LDA predicts that ordered W0.25Mo0.75N (space group #156) (+1.6% biaxial strain in the (0001) plane) has a lattice constant a of 2.863 Å, a lattice constant c of 22.34 Å, a density of 11.05 g/cm³, a mean distance to the nearest neighbour of 2.145 Å, a shortest distance from W to its first shell of neighbours of 2.121 Å and a longest distance from W to its first shell of neighbours of 2.189 Å.

PBEsol predicts that V2TiHfO8 (space group #21) has a lattice constant a of 5.349 Å, a lattice constant b of 9.698 Å, a lattice constant c of 5.355 Å, a density of 5.454 g/cm³, a mean distance to the nearest neighbour of 1.917 Å and a shortest distance from Hf to its first shell of neighbours of 2.014 Å.

PBE predicts that Sn3ZrS8 (space group #166) (+0.8% uniaxial strain along [0001]) has a lattice constant a of 7.459 Å, a lattice constant c of 18.39 Å, a density of 3.956 g/cm³, a mean distance to the nearest neighbour of 2.602 Å, a shortest distance from S to its first shell of neighbours of 2.596 Å and a longest distance from S to its first shell of neighbours of 2.608 Å.

PBE predicts that Ti2ZrBa3O9 (space group #65) has a lattice constant a of 5.788 Å, a lattice constant b of 17.36 Å, a lattice constant c of 4.123 Å, a density of 5.955 g/cm³ and a mean distance to the nearest neighbour of 2.177 Å.

As measured, GaAuLi2 (F-43m) has a = 6.188 Å. PBEsol gives GaAuLi2 (space group #216) a lattice constant a of 6.138 Å, a density of 8.060 g/cm³ and a mean distance to the nearest neighbour of 2.658 Å.

PBEsol gives VTa3 (space group #10) a lattice constant a of 2.803 Å, a lattice constant b of 4.520 Å, a lattice constant c of 5.329 Å, a density of 14.84 g/cm³, a mean distance to the nearest neighbour of 2.755 Å and a β of the conventional cell of 100.1 °.

PBEsol predicts that Sn3Ag12Sb (space group #25) (+1% uniaxial strain along [100]) has a lattice constant a of 4.801 Å, a lattice constant b of 5.947 Å, a lattice constant c of 10.26 Å, a density of 10.05 g/cm³, a mean distance to the nearest neighbour of 2.919 Å and a shortest distance from Sb to its first shell of neighbours of 2.965 Å.

When Cu3BaO4 (Cmmm) is measured, a = 5.54, b = 10.97, c = 3.94 Å (diffraction, on the paper's own axes). LDA gives Cu3BaO4 (space group #65) a lattice constant a of 5.420 Å, a lattice constant b of 10.85 Å, a lattice constant c of 3.859 Å, a density of 5.737 g/cm³, a mean distance to the nearest neighbour of 2.000 Å and a shortest distance from O to its first shell of neighbours of 1.886 Å.

PBEsol gives Na2CaSnO4 (space group C2/m) (+1.6% biaxial strain in the (010) plane) a lattice constant a of 11.31 Å, a lattice constant b of 3.237 Å, a lattice constant c of 5.816 Å, a density of 4.259 g/cm³, a mean distance to the nearest neighbour of 2.206 Å and a shortest distance from O to its first shell of neighbours of 2.078 Å.

PBEsol gives Ba2SrTi3O9 (space group P4mm) (+2.4% biaxial strain in the (001) plane) a lattice constant a of 4.040 Å, a lattice constant c of 11.74 Å, a density of 5.635 g/cm³, a mean distance to the nearest neighbour of 2.119 Å, a shortest distance from Ti to its first shell of neighbours of 1.848 Å and a longest distance from Ti to its first shell of neighbours of 2.062 Å.

PBE+U gives K3V2SbO6 (space group C2/m) a lattice constant a of 5.649 Å, a lattice constant b of 9.776 Å, a lattice constant c of 6.353 Å and a β of the conventional cell of 107.2 °.

Experiment gives unstrained BN (hexagonal (h-BN), P63/mmc) a = 2.5, c = 6.66 Å. Experiment gives unstrained BN (hexagonal, P63/mmc) a density of 2.255 g/cm³ (293 K). rVV10 predicts that h-boron nitride (-1.5% uniaxial strain along [1-100]) has a lattice constant a of 2.493 Å, a lattice constant c of 6.647 Å, a density of 2.283 g/cm³, a mean distance to the nearest neighbour of 1.438 Å, a shortest distance from B to its first shell of neighbours of 1.438 Å and a longest distance from B to its first shell of neighbours of 1.450 Å.

LDA predicts that ThCr2Si2-type Pd2LaAs2 (+2% biaxial strain in the (001) plane) has a lattice constant a of 4.331 Å, a lattice constant c of 10.04 Å, a density of 8.842 g/cm³, a mean distance to the nearest neighbour of 2.657 Å, a shortest distance from La to its first shell of neighbours of 3.304 Å and a longest distance from La to its first shell of neighbours of 3.316 Å.

r2SCAN predicts that Mo4NbTaP6 (space group #8) (-4.5% biaxial strain in the (100) plane) has a lattice constant a of 11.59 Å, a lattice constant b of 6.158 Å, a lattice constant c of 5.406 Å, a density of 8.206 g/cm³, a mean distance to the nearest neighbour of 2.409 Å and a shortest distance from Mo to its first shell of neighbours of 2.384 Å.

PBEsol predicts that CoPdPt2Ge2Si2 (space group I4mm) (+1.5% biaxial strain in the (001) plane) has a lattice constant a of 4.848 Å, a lattice constant c of 9.805 Å, a density of 10.91 g/cm³, a mean distance to the nearest neighbour of 2.396 Å, a shortest distance from Co to its first shell of neighbours of 2.281 Å and a longest distance from Co to its first shell of neighbours of 2.544 Å.

rev-vdW-DF2 predicts that TaWTe4 (space group P-6m2) has a lattice constant a of 3.605 Å, a lattice constant c of 13.96 Å, a density of 9.249 g/cm³, a mean distance to the nearest neighbour of 2.770 Å, a shortest distance from Ta to its first shell of neighbours of 2.792 Å and a longest distance from Ta to its first shell of neighbours of 2.792 Å.

In experiments on Mn2Na2O3 (P43212), a = 6.42, c = 9.476 Å (293 K, diffraction). PBE+U predicts that Mn2Na2O3 (space group #96) has a lattice constant a of 6.490 Å and a lattice constant c of 9.449 Å.

PBE gives Nb3Hf3C5 (space group #8) (-2% biaxial strain in the (100) plane) a lattice constant a of 5.653 Å, a lattice constant b of 9.456 Å, a lattice constant c of 5.481 Å, a density of 10.48 g/cm³, a mean distance to the nearest neighbour of 2.154 Å and a shortest distance from Nb to its first shell of neighbours of 2.104 Å.

PBE predicts that B4SbP3 (space group P-43m) has a lattice constant a of 4.731 Å, a density of 4.045 g/cm³ and a mean distance to the nearest neighbour of 2.030 Å.

PBEsol predicts that TaLa2SbO8 (space group #8) (-1% biaxial strain in the (010) plane) has a lattice constant a of 14.49 Å, a lattice constant b of 3.979 Å, a lattice constant c of 5.538 Å, a density of 7.367 g/cm³, a mean distance to the nearest neighbour of 2.021 Å and a shortest distance from O to its first shell of neighbours of 1.883 Å.

r2SCAN gives TiHfAl4O10 (space group #38) (+1.2% biaxial strain in the (001) plane) a lattice constant a of 10.03 Å, a lattice constant b of 3.653 Å, a lattice constant c of 9.360 Å, a density of 4.786 g/cm³, a mean distance to the nearest neighbour of 1.869 Å and a shortest distance from O to its first shell of neighbours of 1.800 Å.

PBE+D3(BJ) predicts that AlB3N4 (space group #44) has a lattice constant a of 2.640 Å, a lattice constant c of 4.709 Å, a density of 2.432 g/cm³ and a mean distance to the nearest neighbour of 1.500 Å.

PBE+U gives KSrNiO3 (space group Cmce) a lattice constant a of 5.661 Å, a lattice constant b of 11.19 Å and a lattice constant c of 12.27 Å.

PBE predicts that NiCo2Fe3 (space group #65) has a lattice constant a of 3.908 Å, a lattice constant b of 11.73 Å, a lattice constant c of 3.005 Å, a density of 8.295 g/cm³, a mean distance to the nearest neighbour of 2.455 Å and a shortest distance from Co to its first shell of neighbours of 2.445 Å.

LDA gives Ti2ZrPb3O9 (space group #99) (+1% uniaxial strain along [001]) a lattice constant a of 3.918 Å, a lattice constant c of 12.49 Å, a density of 8.252 g/cm³, a mean distance to the nearest neighbour of 2.034 Å, a shortest distance from O to its first shell of neighbours of 1.768 Å and a longest distance from O to its first shell of neighbours of 2.210 Å.

PBE gives LaSi2NbO8 (space group #119) (+0.75% biaxial strain in the (001) plane) a lattice constant a of 6.998 Å, a lattice constant c of 6.006 Å, a density of 4.696 g/cm³, a mean distance to the nearest neighbour of 1.758 Å, a shortest distance from La to its first shell of neighbours of 2.366 Å and a longest distance from La to its first shell of neighbours of 2.464 Å.

PBEsol predicts that Ge3C (space group #156) has a lattice constant a of 3.611 Å, a lattice constant c of 12.11 Å, a density of 5.586 g/cm³, a mean distance to the nearest neighbour of 2.145 Å, a shortest distance from C to its first shell of neighbours of 1.992 Å and a longest distance from C to its first shell of neighbours of 2.162 Å.

PBE gives RhCo2Ni (space group Pmm2) (+1.2% uniaxial strain along [010]) a lattice constant a of 2.588 Å, a lattice constant b of 4.184 Å, a lattice constant c of 4.412 Å, a density of 9.715 g/cm³, a mean distance to the nearest neighbour of 2.522 Å and a shortest distance from Co to its first shell of neighbours of 2.496 Å.

PBEsol predicts that TiHfSiGe (space group #6) has a lattice constant a of 5.170 Å, a lattice constant b of 3.677 Å, a lattice constant c of 7.273 Å, a density of 8.391 g/cm³, a mean distance to the nearest neighbour of 2.545 Å and a β of the conventional cell of 110.6 °.

As measured, TiO2 (C2/m) has a = 12.179, b = 3.741, c = 6.525 Å (powder, diffraction, on the paper's own axes). As measured, unstrained TiO2 (TiO2(B), monoclinic, C2/m) has a density of 3.73 g/cm³. r2SCAN predicts that titanium(IV) oxide-B (-2% uniaxial strain along [010]) has a lattice constant a of 12.32 Å, a lattice constant b of 3.669 Å, a lattice constant c of 6.594 Å, a density of 3.727 g/cm³, a mean distance to the nearest neighbour of 1.848 Å and a shortest distance from Ti to its first shell of neighbours of 1.770 Å.

PBEsol predicts that ZnCd2S2Se (space group #44) (+1% uniaxial strain along [100]) has a lattice constant a of 4.110 Å, a lattice constant b of 12.16 Å, a lattice constant c of 5.754 Å, a density of 5.003 g/cm³, a mean distance to the nearest neighbour of 2.412 Å and a shortest distance from Zn to its first shell of neighbours of 2.319 Å.

PBE gives NbTaY2O8 (space group #21) a lattice constant a of 5.686 Å, a lattice constant b of 11.11 Å, a lattice constant c of 5.685 Å, a density of 5.359 g/cm³, a mean distance to the nearest neighbour of 2.025 Å and a shortest distance from Y to its first shell of neighbours of 2.162 Å.